DFT results

β-BeI2
functional: HSE06, corrected for spin-orbit coupling
remark: it relaxed far from the starting structure
theoretical energy gap: 4.91 eV

CuAl2-type Fe2B
functional: DFT (PBE)
V/N: 9.0 Å^3/atom
experimental value: volume = 9.24 Å³/atom (diffraction)

orthorhombic LuFeO3 in Pnma
functional: vdW-DF3-opt2
remark: in its own antiferromagnetic order
magnetic moment: 0.00 μ_B/atom
experimental value: saturation moment per atom = 0.0108 μB (orthoferrite, in a saturating field, weak ferromagnetic moment of canted antiferromagnet)

MnPS3 in #12
functional: vdW-DF2
remark: in its own antiferromagnetic order
magnetic moment: 0.00 μ_B/atom

cubic ZrO2
functional: optB88-vdW
remark: without LO-TO splitting
highest Γ-point phonon frequency: 561 cm-1
experimental value: ZrO2 (monoclinic, P21/c): highest zone-centre phonon = 757 cm⁻¹ (highest Raman-active mode, Raman spectroscopy)

Tl2Hg3Te4 in C2/c
functional: PBE+D3
V/N: 31.7 Å^3/atom
experimental value: volume = 31.42 Å³/atom (293 K, diffraction)

Sb2O5 in #15
functional: HSE06 hybrid DFT
lattice constant a: 12.677 angstrom
b-axis length: 4.800 angstrom
lattice constant c: 5.439 angstrom
beta: 103.69 degrees
experimental value: a = 12.65, b = 4.78, c = 5.42 Å (powder, X-ray diffraction, on the paper's own axes)

β-pyrochlore RbOs2O6
functional: r2SCAN+D4
V/N: 14.3 Å^3/atom
experimental value: volume = 14.34 Å³/atom (2 K, diffraction)